Compound; Symmetry; Case; Theory; Remark; Result; expt.
Rb2ScAgBr6; Fm-3m; biaxially strained by +1.5% in the (111) plane; PBE; -; CBM effective mass 0.52 m₀; -
MgCoTe4; P21/c; -; PBEsol; -; formation energy -0.3 eV/atom; -
LaScHf2O7; Immm; 67% unlike-species pairs, C2 ordering; r²SCAN; doubtful: the cells may differ in a second way, such as a distortion that only some of them made, so their differences needn't come from the stated change; CBM effective mass 5.77 m₀; -
HgZnSe2; P63mc; -; r²SCAN+D3(BJ); -; "elastic stiffness c33 107.7 GPa; elastic stiffness c44 17.26 GPa; Poisson's ratio ν_H in the Hill approximation 0.351; longitudinal wave velocity of the polycrystalline aggregate 3.489 km s⁻¹; shear sound speed (polycrystalline) 1.673 km s⁻¹; Debye temperature (elastic) 190.2 K"; -
CdBi2SnS6; -; 2D slab; PBE; doubtful: it includes the strain energy of another functional's geometry; formation energy -0.2 eV/atom; -
HfZrGe2O8; P2; +2.25% shear strain between [010] and [001]; PBEsol; -; calculated energy band gap 3.1 eV; -
w-boron nitride; -; +2% uniaxial deformation along [0001]; PBE0@PBE; -; calculated energy band gap 7.2 eV; unstrained BN (hexagonal, P63/mmc): band gap 5.96 eV (indirect)
ordered CdSe0.4Te0.6; I-4m2; at 1 gigapascals; PBE; -; "unit-cell parameter a 4.539 Å; c 31.80 Å; density 5.591 g/cm^3; mean nearest-neighbour distance 2.759 Å; min. Cd–1NN distance 2.690 Å; maximum distance from Cd to its first-shell neighbors 2.828 Å"; -
In2BP2As; I-4m2; -; PBEsol; -; "elastic stiffness c44 38.01 GPa; Poisson's ratio ν_H in the Hill approximation 0.322; Vickers hardness (empirical model) 4.880 GPa; longitudinal wave velocity of the polycrystalline aggregate 4.951 km s⁻¹; shear sound speed (polycrystalline) 2.539 km s⁻¹; Debye temperature (elastic) 307.7 K"; -
Pt3PdGeSi3; Pm; -; PET-OMAD-S (machine-learned potential); -; mean atomic volume 15 Å^3/atom; -
silver copper sulfide; Cmcm; biaxially strained by -3.6% in the (010) plane; PBE; -; wavenumber of the lowest-lying optical phonon at the Brillouin zone centre (negative if imaginary) 37.47 cm^-1; -
Al2AsSb; R3m; -; PBEsol; -; mean atomic volume 26 Å^3/atom; -
Sc3AlN4; P4/mmm; -; PET-OMAD-S+D3(BJ) (machine-learned potential); -; wavenumber of the lowest-lying optical phonon at the Brillouin zone centre (negative if imaginary) 152.2 cm^-1; -
calcite-type ScBO3; R-3c; +3.6% biaxial strain in the (0001) plane; LDA; -; mean atomic volume 10 Å^3/atom; unstrained ScBO3 (R-3c): volume 9.93 Å³/atom (diffraction)
ZrTa2Nb2N5; R3m; -; PBE; doubtful: the k-mesh, or the interpolation on it, may be too coarse; "unit-cell parameter a 3.155 Å; c 38.39 Å"; -
HfGeSi4N8; R3m; -; HSE06@PBE; -; calculated energy band gap 2.7 eV; -
cadmium telluride; I4/mmm; -; r²SCAN; -; mean atomic volume 28 Å^3/atom; CdTe (F-43m): volume 34.01 Å³/atom (diffraction)
ordered Sn0.125Si0.375Ge0.5; Pm; -; r²SCAN; -; mean atomic volume 23 Å^3/atom; -
Gd2Pd2Cd; P4/mbm; -; PBE+U; -; formation energy -0.7 eV/atom; -
ScB5N6; R32; -; PBE+D3(BJ); -; mean atomic volume 9 Å^3/atom; -
Pb2ZrTiO6; Pmm2; -; PBE; -; mean atomic volume 14 Å^3/atom; -
YGa2Al3N6; P3m1; -; LDA; -; CBM effective mass 0.27 m₀; -
ordered InGa0.5Al0.5O3; Cm; -; PBE; -; mean atomic volume 12 Å^3/atom; -
ordered Mg0.5Hg0.5S; R3m; +3% equibiaxial strain in (0001), other strain components zero; PBEsol; without LO-TO splitting; highest optical phonon frequency at Γ 304 cm^-1; -